DFT-PBEsol run on TaVO5 [P2/m], +1% biaxial strain in the (001) plane finished: a = 5.477 angstrom, cell length b = 3.458 angstrom, lattice parameter c = 11.75 angstrom, volumetric mass density = 4.657 g/cc, avg. NN distance rNN = 1.786 angstrom, minimum distance from O to its nearest neighbors = 1.659 angstrom
PET-OMat-S (machine-learned potential) run on silver gallium aluminum telluride (Ag2GaAlTe4) [I-4] finished: polycrystalline shear modulus in the Voigt-Reuss-Hill approximation = 16.19 GPa, modulus of elasticity (Hill average) = 42.95 GPa, c11 = 56.19 GPa, c12 = 35.41 GPa, c13 = 34.08 GPa, c33 = 51.49 GPa
vdW-DF-cx run on Cu3Ni2 intermetallic [P4/mmm] (remark: doubtful) finished: density of states within about 0.2 eV of the Fermi energy = 0.906 states/eV per atom
DFT-PBE run on hexagonal GaN, +2.4% biaxial strain in the (11-20) plane finished: a = 3.267 angstrom, lattice parameter c = 5.370 angstrom, volumetric mass density = 5.705 g/cc, avg. NN distance rNN = 1.982 angstrom, minimum distance from Ga to its nearest neighbors = 1.982 angstrom, largest Ga–ligand distance in the first coordination shell = 2.012 angstrom; vs experiment: unstrained GaN (hexagonal, P63mc): a = 3.189, c = 5.185 Å; unstrained GaN (wurtzite, P63mc): density 6.15 g/cm³ (300 K)
revPBE run on AgCl [P63mc] (remark: doubtful: it includes the strain energy of another functional's geometry) finished: energy relative to the rock-salt phase = -65.12 meV/atom
DFT-PBEsol run on A15 Ta3Au, -3% biaxial strain in the (110) plane finished: V/N = 16.9 Å³ per atom; vs experiment: unstrained Ta3Au (Pm-3n): volume 17.78 Å³/atom (diffraction)
SevenNet-l3i5 (machine-learned potential) run on ZrIr4Al intermetallic [F-43m] finished: E_form = -0.45 eV atom⁻¹
DFT-PBE run on barium palladium oxide (Ba4PdO6) [R-3c], +2.4% biaxial strain in the (10-10) plane, other dimensions held finished: calculated bandgap energy = 1.26 eV
DFT-PBEsol run on FeCo2Ni intermetallic [R-3m] finished: density of states within about 0.2 eV of the Fermi energy = 1.171 states/eV per atom, mean Fermi velocity ⟨vF⟩ = 2.612 10⁵ m/s, spin polarisation near the Fermi level = -70.19 %, largest local magnetic moment (spin contribution) = 2.471 μB
PBE+rVV10L run on WO3 [Pm-3m], +0.8% biaxial strain in the (110) plane finished: V/N = 14.2 Å³ per atom; vs experiment: unstrained WO3 (P21/c): volume 13.22 Å³/atom (diffraction)
DFT (r2SCAN) run on calcium aluminum zirconium oxide (CaAl2ZrO6) [R32] finished: V/N = 9.8 Å³ per atom
PBE+D3 run on ordered In0.5Al0.5P [P-4m2] finished: hole effective mass (harmonic mean over directions) = 0.242 m0
MACE-MPA-0 (machine-learned potential) run on PbSb2O6 [R-3m] finished: minimum optical phonon frequency ω_min at the Γ point (imaginary modes negative) = 35.64 cm⁻¹
DFT (LDA) run on hexagonal GaInO3 [P63/mmc] finished: V/N = 11.2 Å³ per atom; vs experiment: volume 11.42 Å³/atom (diffraction)
DFT-PBEsol run on MnFeNi6 [Cmmm], +3% biaxial strain in the (001) plane finished: density of states within about 0.4 eV of the Fermi energy = 0.857 states/eV per atom, spin polarisation near the Fermi level = -23.10 %, largest local magnetic moment (spin contribution) = 3.175 μB, E_strained − E_unstrained = 14.80 meV/atom, average of the two in-plane principal stresses (tension taken as positive) = 6.885 GPa
rev-vdW-DF2 run on ordered SnS0.5Se0.5 [Pmn2_1], -1% biaxial strain in the (010) plane finished: largest Sn–ligand distance in the first coordination shell = 2.801 angstrom, strain component in the direction normal to (010) = 0.493 %
PBE+U run on PbVP2O8 [C2/c] finished: a = 16.85 angstrom, cell length b = 5.224 angstrom, lattice parameter c = 8.240 angstrom, cell angle beta (conventional cell) = 115.6 degrees
DFT-PBEsol run on sodium bismuth telluride (NaBiTe2) [R3m] finished: V/N = 39.9 Å³ per atom
WC run on strontium lead zirconium oxide (Sr2PbZrO6) [P4/mmm] finished: CBM effective mass = 0.23 m0
HSE06@PBE run on WMoS4, sheet, +0.75% biaxial strain in its plane finished: ionization potential (IP) = 6.00 eV
DFT-PBE run on LaCuOS [P4/nmm], +0.5% biaxial strain in the (110) plane finished: CBM effective mass = 0.66 m0
revTPSS run on copper selenide (CuSe) [Fm-3m] finished: V/N = 16.3 Å³ per atom; vs experiment: CuSe (P63/mmc): volume 19.31 Å³/atom (diffraction)
DFT-PBE run on niobium oxide (NbO2) [I4_1/amd], on the lattice of TiO2 finished: density of states within about 0.2 eV of the Fermi energy = 0.248 states/eV per atom
RPBE run on iron bromide (FeBr2), nanosheet, +3% biaxial strain in its plane finished: minimum optical phonon frequency ω_min at the Γ point (imaginary modes negative) = 75.23 cm⁻¹
PET-OMAD-S+D3(BJ) (machine-learned potential) run on ZrPtS4 [P2/c] finished: minimum optical phonon frequency ω_min at the Γ point (imaginary modes negative) = -47.01 cm⁻¹
DFT (r2SCAN) run on ordered GaP0.375As0.625 [Amm2] finished: a = 3.948 angstrom, cell length b = 15.79 angstrom, lattice parameter c = 11.17 angstrom, volumetric mass density = 4.891 g/cc, avg. NN distance rNN = 2.397 angstrom
DFT (r2SCAN) run on lithium manganese nitride (Li2MnN2) [P-3m1], +1.5% uniaxial strain along [1-100] finished: a = 3.032 angstrom, lattice parameter c = 5.274 angstrom, volumetric mass density = 3.863 g/cc, avg. NN distance rNN = 1.948 angstrom, minimum distance from Li to its nearest neighbors = 1.925 angstrom, largest Li–ligand distance in the first coordination shell = 1.936 angstrom
DFT-PBEsol run on ordered Cd0.6Hg0.4Se [I-4m2] finished: a = 4.337 angstrom, lattice parameter c = 30.37 angstrom, volumetric mass density = 6.588 g/cc, avg. NN distance rNN = 2.643 angstrom, minimum distance from Se to its nearest neighbors = 2.639 angstrom, largest Se–ligand distance in the first coordination shell = 2.659 angstrom
vdW-DF-cx run on Hf3S4Se2 [P-3m1], P-3m1 order with 33% unlike pairs finished: V/N = 22.6 Å³ per atom
DFT (r2SCAN) run on BeSiAs2 [P-6m2] (remark: doubtful: it includes the strain energy of another functional's geometry) finished: E_form = 0.52 eV atom⁻¹
RPBE run on CuAu-ordered Ga0.5Al0.5N [P-4m2], +1% biaxial strain in the (001) plane finished: V/N = 11.6 Å³ per atom
r2SCAN+D3(BJ) run on HfZrSe2Te2 [P2/m], -2.4% uniaxial strain along [001] finished: a = 6.608 angstrom, cell length b = 3.894 angstrom, lattice parameter c = 6.531 angstrom, volumetric mass density = 6.761 g/cc, avg. NN distance rNN = 2.734 angstrom, minimum distance from Te to its nearest neighbors = 2.875 angstrom